Computed values

At the DFT-PBE level, gamma-MnO2 [C2/m] shows a largest atomic moment of 2.31 μB, a magnetisation of 0.00 T and a lead of parallel spins over the best other order of -86 meV per magnetic atom. In experiments on MnO2 (rutile, P42/mnm), the ordered moment is 2.34 μB (for Mn, neutron scattering).
At the r²SCAN+U+rVV10 level, Co1 H6 Mo1 O6 [No. 1] shows a largest atomic moment of 1.77 μB, a magnetisation of 0.34 T and a lead of parallel spins over the best other order of 3 meV per magnetic atom.
At the DFT-PBE level, Co6 Gd2 Ni9 Rh2 [No. 166] shows a largest atomic moment of 7.04 μB, a magnetisation of 0.04 T, a size of the spin polarisation at Fermi level of 63 % and a lead of parallel spins over the best other order of -7 meV per magnetic atom.
At the DFT (r2SCAN) level, Ra6Pr2Co4O15 [Cc] (remark: 4f moments left out; the magnetic order is undecided) shows a largest atomic moment of 2.73 μB, a magnetisation of 0.21 T and a lead of parallel spins over the best other order of -69 meV per magnetic atom.
According to r²SCAN+U, Cd2Ni3O5 [R-3m] (remark: the magnetic order is undecided) has a largest atomic moment of 1.68 μB, a magnetisation of 0.22 T and a lead of parallel spins over the best other order of -66 meV per magnetic atom.
According to DFT (r2SCAN), Mo4 Ni1 P1 [No. 124] has a largest atomic moment of 0.33 μB, a magnetisation of 0.00 T, a size of the spin polarisation at Fermi level of 0.0 % and a lead of parallel spins over the best other order of -4 meV per magnetic atom.
According to DFT (r2SCAN), Co3 Ir2 Mn3 Zr2 [No. 166] has a largest atomic moment of 3.83 μB, a magnetisation of 1.18 T, a size of the spin polarisation at Fermi level of 47 % and a lead of parallel spins over the best other order of 56 meV per magnetic atom.
According to r²SCAN+U, Cs1 F4 Mn1 [No. 55] has a largest atomic moment of 3.29 μB. Measurements on Cs1 F4 Mn1 (phase not stated) find an ordered moment of 4.04 μB (powder, for Mn, neutron diffraction).